HfZrSi2O8 (C2/m) was studied in PBE, where its calculated band gap equals 2.7 eV.
Within HSE06, an atomically thin sheet of HfSe2 is found to have a calculated band gap of 1.2 eV.
Within HSE06@PBE, trigonal MgZnO2 (No. 156) (shear strain of +4.5% between the [1-100] and [11-20] directions) is found to have a calculated band gap of 3.4 eV. Experimentally, MgZnO2 (alloy, P63mc) has a band gap of 4.5 eV (film).
Within PBE+SOC, TlAgSe (P4/mmm) (at 15 GPa) is found to have a calculated band gap of 0.0 eV.
Within PBEsol, a sheet of MoSSe is found to have a calculated band gap of 1.7 eV.
Within PBEsol, orthorhombic ZnB4In (No. 47) is found to have a calculated band gap of 0.0 eV.
Within HSE06@PBE, Na2PbO2 (P212121) is found to have a calculated band gap of 3.2 eV.
cubic Ti2NbPt (No. 225) was studied in r2SCAN, where its calculated band gap equals 0.0 eV.
Within r2SCAN, trigonal Li2HfF6 (No. 162) is found to have a calculated band gap of 7.8 eV.
Within PBEsol, trigonal Y2ZnSe4 (No. 156) (pressure: 1.5 GPa) is found to have a calculated band gap of 0.4 eV.
zinc-blende ZnS (No. 216) was studied in GW (G₀W₀@PBE), where its calculated band gap equals 3.3 eV. As measured, it has a band gap of 3.8 eV (sphalerite, p-type).
Within HSE06@PBE, monoclinic In3GaAl2N6 (No. 8) (under biaxial strain of +2.4% in the (001) plane, other dimensions fixed) is found to have a calculated band gap of 1.8 eV.
Within HSE06, trigonal WSTe (No. 156) (with the lattice vectors of HfSTe) is found to have a calculated band gap of 0.0 eV.
Within HSE06@PBE, a sheet of SnPbSeTe is found to have a calculated band gap of 0.7 eV.
An atomically thin sheet of CdTeMoO6 (uniaxially strained in-plane by +1.5%, normal to a shortest lattice vector) was studied in PBEsol, where its calculated band gap equals 3.2 eV.
orthorhombic FePt2Co (No. 47) was studied in LDA, where its calculated band gap equals 0.0 eV.
Within PBEsol, MoCoAl10 (R-3) is found to have a calculated band gap of 0.0 eV.
paraelectric LiNbO3 (R-3c) was studied in rSCAN, where its calculated band gap equals 3.0 eV. Measurements on LiNbO3 (R3c) find a band gap of 4.0 eV (approximate).
Within HSE06, tetragonal Y2Se2Te (No. 119) is found to have a calculated band gap of 0.9 eV.
Within PBE+D3(BJ), alpha-SnO (P4/nmm) (-2.25% biaxial strain in the (001) plane, other dimensions held) is found to have a calculated band gap of 0.0 eV. In the lab, unstrained SnO (P4/nmm) shows a band gap of 0.7 eV.
In2GaAlN4 (P3m1) (+1.6% biaxial strain in the (0001) plane, other dimensions held) was studied in LDA, where its calculated band gap equals 0.6 eV.
Within PBE, tetragonal FeCoGa2 (No. 123) (uniaxially strained by -3.6% along [110], zero transverse strain) is found to have a calculated band gap of 0.0 eV.
Within LAK, cubic Zn2CdPb (No. 216) is found to have a calculated band gap of 0.0 eV.
Within r2SCAN+D3(BJ), trigonal CuI (No. 156) is found to have a calculated band gap of 2.1 eV. In the lab, CuI (F-43m) shows a band gap of 2.95 eV (298 K).
Within r2SCAN, rhombohedral InGa2AlSb4 (No. 160) is found to have a calculated band gap of 0.2 eV.
Within r2SCAN+D3(BJ), cubic perovskite RbZnF3 is found to have a calculated band gap of 4.7 eV.
H2CdO2 (Cm) was studied in mBJ, where its calculated band gap equals 4.1 eV. When H2CdO2 (P-3m1) is measured, the band gap is 4.45 eV (nanostructure, 40 nm, optical absorption).
HfSi7C8 (Pm) was studied in HSE06@PBE, where its calculated band gap equals 2.5 eV.
Within r2SCAN, Na2GeO3 (Cmc21) (at 5 GPa) is found to have a calculated band gap of 4.0 eV.
Within LDA, Heusler MnCo2Ge is found to have a calculated band gap of 0.0 eV. Measurements on it find a band gap of 0 eV (L21 Heusler, metallic, no gap).
monoclinic Nb2VRe (No. 10) (+1% axial strain in the [010] direction) was studied in r2SCAN+rVV10, where its calculated band gap equals 0.0 eV.
Within PBE, Mg3ZnO4 (R-3m) (at 6 GPa) is found to have a calculated band gap of 3.1 eV.